Calculated properties

| formula | space group | functional | remark | calculated band gap Eg [eV] | measured |
|---|---|---|---|---|---|
| Ca3La3(BO3)5 | P6_3mc | r2SCAN | - | 4.98 | - |
| D022 NbPd3 | - | r2SCAN | - | 0.00 | - |
| Na3Sr3GaP4 | P6_3mc | r2SCAN+rVV10 | - | 1.01 | - |
| NdNiP | P6_3/mmc | r2SCAN | 4f levels left out | 0.00 | - |
| barringerite (Fe2P) | - | r2SCAN | - | 0.00 | band gap = 0 eV (metallic, no gap) |
| K2PtAs2 | Cmcm | r2SCAN+rVV10 | - | 0.29 | - |
| LaCO | C2/m | r2SCAN | - | 3.39 | - |
| CaHfGe2O7 | C2 | r2SCAN | - | 4.74 | - |